Computed values

Experiment gives Pd2ZrIn (Fm-3m) a = 6.553 Å (polycrystal, powder X-ray diffraction). L21 Pd2ZrIn was studied in LDA, where its lattice parameter along the a axis equals 6.475 Å.
As measured, Sm4GaSbS9 (Aea2) has a = 13.64, b = 13.983, c = 14.166 Å (293 K, diffraction, on the paper's own axes). Within PBE0, Sm4GaSbS9 [Aea2] is found to have a lattice parameter along the a axis of 13.662 Å, a unit-cell parameter b of 14.057 Å and a length of lattice vector c of 14.334 Å.
In experiments on CaZn2N2 (P-3m1), a = 3.464, c = 6.01 Å (powder X-ray diffraction). CaZn2N2 (calcium zinc nitride) [P-3m1] was studied in HSE06, where its lattice parameter along the a axis equals 3.449 Å and its length of lattice vector c equals 5.981 Å.
As measured, CoAl (Pm-3m) has a = 2.86 Å. B2 CoAl [Pm-3m] was studied in PBEsol, where its lattice parameter along the a axis equals 2.823 Å.
When NbCr2 (Fd-3m) is measured, a = 6.991 Å (polycrystal, powder X-ray diffraction). C15 NbCr2 [Fd-3m] was studied in r²SCAN, where its lattice parameter along the a axis equals 6.911 Å.
In the lab, SiS2 (Ibam) shows a = 5.564 Å (structure determination, on the paper's own axes). Within HSEsol, orthorhombic SiS2 [Ibam] is found to have a lattice parameter along the a axis of 5.971 Å, a unit-cell parameter b of 9.679 Å and a length of lattice vector c of 5.531 Å.
Measurements on PrRu4P12 (Im-3) find a = 8.049 Å (skutterudite). Within r²SCAN, skutterudite PrRu4P12 is found to have a lattice parameter along the a axis of 8.076 Å.
When Er2CdS4 (Fd-3m) is measured, a = 11.1 Å (spinel). Within LDA, Er2CdS4 [Fd-3m] is found to have a lattice parameter along the a axis of 10.937 Å.
When Gd5Si3 (P63/mcm) is measured, a = 8.513, c = 6.421 Å (diffraction). Gd5Si3 (gadolinium silicide) [P63/mcm] was studied in r²SCAN+D4, where its lattice parameter along the a axis equals 8.591 Å and its length of lattice vector c equals 6.335 Å.
Experimentally, Fe2GeO4 (Fd-3m) has a = 8.411 Å (spinel). Within r²SCAN, spinel iron(II) orthogermanate is found to have a lattice parameter along the a axis of 8.387 Å.
Experiment gives NiPS3 (C2/m) a = 5.816, b = 10.074, c = 6.621 Å (monoclinic layered, single crystal, 293 K, single-crystal XRD, on the paper's own axes). nickel hexathiohypodiphosphate [C2/m] was studied in PBE0, where its lattice parameter along the a axis equals 5.848 Å, its unit-cell parameter b equals 10.129 Å, its length of lattice vector c equals 7.527 Å and its β equals 105.89 °.
Measurements on ZnGa2O4 (Fd-3m) find a = 8.331 Å (spinel, single crystal). Within vdW-DF3-opt2, spinel zinc gallium oxide [Fd-3m] is found to have a lattice parameter along the a axis of 8.392 Å.
Measurements on PbWO4 (I41/a) find a = 5.456, c = 12.02 Å (diffraction). Within optB88-vdW, scheelite-type lead tungsten oxide is found to have a lattice parameter along the a axis of 5.502 Å and a length of lattice vector c of 12.121 Å.
Measurements on Ba4Cu3Ge20 (Pm-3n) find a = 10.676 Å (diffraction). Ba4Cu3Ge20 clathrate was studied in vdW-DF-cx, where its lattice parameter along the a axis equals 10.637 Å.
In experiments on Al2O3 (R-3c), a = 4.758 Å (sapphire). Within r²SCAN+D3, α-Al2O3 [R-3c] is found to have a lattice parameter along the a axis of 4.746 Å and a length of lattice vector c of 12.957 Å.
In experiments on Li2In2GeSe6 (Cc), a = 12.723, b = 7.453, c = 12.67 Å (single crystal, 296 K, single-crystal diffraction, on the paper's own axes). Within BLYP, Li2In2GeSe6 [Cc] is found to have a lattice parameter along the a axis of 13.332 Å, a unit-cell parameter b of 7.812 Å, a length of lattice vector c of 13.242 Å and a β of 109.70 °.